First-principles data

Cs2Hg2Te3 [C2/m], +3% shear strain between [100] and [010] by HSE06 hybrid DFT => theoretical minimum direct energy gap 0.975 eV, strain energy 0.924 meV atom⁻¹, σ_shear 0.223 GPa
SnSi3O8 [#5] by HSE06@PBE => theoretical minimum direct energy gap 5.426 eV
ZnCuMo2O8 [#2], P = 16 GPa by HSE06+BSE => exciton binding energy (lowest direct state) 2.197 eV
Fe2Co2Si [#166], at the lattice parameters of Fe2Co2Al by HSE03 => net magnetization 1.77 μ_B/atom
GaSc2N3 [#63], ε_biax = +3% in the (100) plane by GGA-PBEsol => average volume per atom 12.8 Å^3/atom
RaBi2O6 [#162] by LAK => enthalpy of formation -1.51 eV atom⁻¹
Gd2Au2In [P4/mbm] by MACE-MPA-0 (machine-learned potential) => K_0 79 GPa
RuCuAl4 [C2/m] by MN15-L => theoretical band-gap energy 0.00 eV
Mg2Cu4SiGeS6Se2 [#8], P = 15 GPa by LAK => hole effective mass (harmonic mean over directions) 0.655 m₀
Pb5H10N2Te2 [#15], P = 6 GPa by SG4 => theoretical minimum direct energy gap 0.641 eV
MgLaPtIn3 [#51] by r2SCAN meta-GGA => lattice parameter a 8.360 angstrom, lattice constant b 4.400 angstrom, unit cell dimension c 7.564 angstrom, density 8.387 g/cm^3, mean nearest-neighbor separation 2.811 angstrom, minimum first-shell distance around Mg 2.598 angstrom
LiAuH2S2 [#6], P = 6 GPa by MACE-MPA-0+D3(BJ) (machine-learned potential) => average volume per atom 13.1 Å^3/atom
TiZr3S4Se4 [#156] by r2SCAN+D3(BJ) => Voigt–Reuss–Hill shear modulus 18.57 GPa, E_VRH 47.98 GPa, stiffness matrix element C11 134.8 GPa, stiffness matrix element C12 48.98 GPa, stiffness matrix element C13 10.75 GPa, stiffness matrix element C33 32.10 GPa
C23H12F3NO6Se4 [#2] by DFT-LDA => theoretical band-gap energy 0.94 eV
Co2Ag3Al2 [C2/m], -2.4% biaxial strain in the (001) plane, other dimensions held by r2SCAN meta-GGA => mean nearest-neighbor separation 2.492 angstrom, minimum first-shell distance around Ag 2.604 angstrom, maximum distance from Ag to its first-shell neighbors 3.002 angstrom
MgHg7S4Se4 [#156], ε_biax = -1.2% in the (11-20) plane by r2SCAN meta-GGA => strain energy 1.631 meV atom⁻¹, mean in-plane stress σ_∥ (positive = tensile) -0.775 GPa
cesium trifluorostannate [#161] by GGA-PBEsol => enthalpy of formation -2.51 eV atom⁻¹
Au8Ag3 [#12], ε_biax = -3% in the (001) plane by vdW-DF-cx => average volume per atom 16.8 Å^3/atom
C6H12Se2 [#2], P = 2 GPa by TASK (remark: doubtful) => hole effective mass (harmonic mean over directions) 3.630 m₀
molybdenum [#229], [001] axis strained uniaxially by -1.2% by PET-MAD-S 1.6 (machine-learned potential) => strain energy 1.854 meV atom⁻¹, uniaxial stress (+ tensile, − compressive) -3.130 GPa
Co7Ni5 [#25] by EAM (force field) => lowest ω_opt(Γ) (< 0 if imaginary) 87.35 1/cm
Mn4FeNi3 [Pmmm], +1% uniaxial strain along [010] by SevenNet-0 (machine-learned potential) => average volume per atom 12.2 Å^3/atom
AgSbGa2S5, 2D sheet by r2SCAN meta-GGA => lattice parameter a 3.807 angstrom, mean nearest-neighbor separation 2.388 angstrom, distance between the outermost atomic planes 12.66 angstrom, minimum first-shell distance around Sb 2.700 angstrom, maximum distance from Sb to its first-shell neighbors 2.816 angstrom
Cs2TiF2Cl4 [C2/m] by DFT-LDA (remark: doubtful) => hole effective mass (harmonic mean over directions) 1.295 m₀
CdBeZn2S4 [#121] by HLE16 => hole effective mass (harmonic mean over directions) 0.795 m₀, median photon energy hν for optical transitions 7.580 eV
Zn2BiSbO6 [R-3] by mBJ => CBM effective mass 0.39 m₀
PdAu2 [#65] by r2SCAN meta-GGA => mean density of states in a window of roughly ±0.4 eV centred on E_F 0.401 states/eV per atom, energy relative to the I4/mmm ordering -12.90 meV atom⁻¹
MnGa2BiO8 [#65] by HSE06 hybrid DFT => largest single-site spin moment (m_max) 2.677 μ_B
MnCo2Al4 [#166] by GGA-PBEsol => mean density of states in a window of roughly ±0.2 eV centred on E_F 0.429 states/eV per atom, spin polarization near E_F -16.82 %, largest single-site spin moment (m_max) 2.658 μ_B, magnetocrystalline anisotropy energy (positive for an easy axis) 0.001 meV atom⁻¹, MAE density (easy axis if positive) 0.017 MJ/m³, μ_orb of the most magnetic element 0.023 μ_B
L12 Fe3Ga by MACE-MPA-0 (machine-learned potential) => average volume per atom 12.3 Å^3/atom [observed: volume = 12.67 Å³/atom (diffraction)]
Li2BaSiSTeSe2 [#8] by DFT-LDA => average volume per atom 24.4 Å^3/atom
yttrium oxide iodide [#166], (0001) in-plane biaxial strain of +2.4%, no out-of-plane cell relaxation by HSE06+D3(BJ) => theoretical minimum direct energy gap 3.558 eV